First-principles data

We ran vdW-DF-C09 on Sb-site Te (TeSb) in Ga2Al2P3Sb (Amm2) (substituted fraction x = 1/4) and found that its computed largest gap near EF is 0.352 eV and its computed energy separation between the highest filled and lowest empty states is 0.000 eV.

When a neutral Br vacancy (next to 1 Mn and 2 V) in V2MnBr6 (C2/m) (27-atom cell) is calculated with r²SCAN (remark: not the ground state), the computed largest gap near EF is 0.859 eV and the computed energy separation between the highest filled and lowest empty states is 0.859 eV.

When Ga4BAs5 (I-4) is calculated with HSE06, the computed largest gap near EF is 1.855 eV and the computed energy separation between the highest filled and lowest empty states is 1.855 eV.

When Ag-site Cd (CdAg) in RaAgSF (P4/nmm) (substituted fraction x = 1/8) is calculated with HSE06, the computed largest gap near EF is 2.008 eV and the computed energy separation between the highest filled and lowest empty states is 0.000 eV.

We ran HSE06 on Se-site Br (BrSe) (site 2 of 2) in ordered ZnS0.625Se0.375 (Pmm2) (substituted fraction x = 1/6) and found that its computed largest gap near EF is 2.711 eV and its computed energy separation between the highest filled and lowest empty states is 0.000 eV.

We ran r2SCAN+rVV10 on O-site N (NO) in Fr2NiO2 (I4/mmm) (substituted fraction x = 1/10) and found that its computed largest gap near EF is 0.922 eV and its computed energy separation between the highest filled and lowest empty states is 0.000 eV.

We ran HSE12 on a neutral Pb-site vacancy (VPb) in Sr4PbO5 (I4) (40-atom host supercell) and found that its computed largest gap near EF is 2.454 eV and its computed energy separation between the highest filled and lowest empty states is 2.454 eV.

We ran r²SCAN on Na4Ca2Ge2ICl11 (P1) (distant dopant pair) and found that its computed largest gap near EF is 3.721 eV and its computed energy separation between the highest filled and lowest empty states is 3.721 eV.

We ran HSE06+D3(BJ) on TeBr4 (tellurium tetrabromide) (P-1) and found that its computed largest gap near EF is 2.696 eV and its computed energy separation between the highest filled and lowest empty states is 2.696 eV.

When Ir substituting for Ta (site 1 of 2) in BiTaO4 (P-1) (1 in 4) is calculated with HSE12 (remark: doubtful), the computed largest gap near EF is 2.056 eV. In the lab, undoped BiTaO4 (P-1) shows a band gap of 2.77 eV (powder, UV-visible diffuse reflectance).

When Cu-site Ni (NiCu) (2-fold site) in CuSbS2 (copper antimony disulfide) (P-1) (substituted fraction x = 1/8) is calculated with r²SCAN, the computed largest gap near EF is 0.659 eV and the computed energy separation between the highest filled and lowest empty states is 0.659 eV. As measured, undoped CuSbS2 (phase not stated) has a band gap of 1.55 eV (300 K, indirect, optical absorption).

When S-site P (PS) (site 1 of 2) in Zn3S2Te (Cc) (substituted fraction x = 1/12) is calculated with PBEsol, the computed largest gap near EF is 1.394 eV and the computed energy separation between the highest filled and lowest empty states is 0.000 eV.

We ran SCAN0 on YCuOSe (P4/nmm) and found that its computed largest gap near EF is 3.467 eV and its computed energy separation between the highest filled and lowest empty states is 3.467 eV. In experiments on it, the optical gap is 2.58 eV (polycrystal, bulk sample).

When Sc3Al3N2O6 (C2/m) is calculated with TASK, the computed largest gap near EF is 4.141 eV and the computed energy separation between the highest filled and lowest empty states is 4.141 eV.

When Hf2Zr2S5Se3 (P3m1) is calculated with r2SCAN+D3(BJ), the computed largest gap near EF is 0.879 eV and the computed energy separation between the highest filled and lowest empty states is 0.879 eV.

We ran SCAN+rVV10 on Si substituting for Ga (site 1 of 4) in Ga4AlP3As2 (R3m) (1 in 16) and found that its computed largest gap near EF is 1.170 eV and its computed energy separation between the highest filled and lowest empty states is 0.000 eV.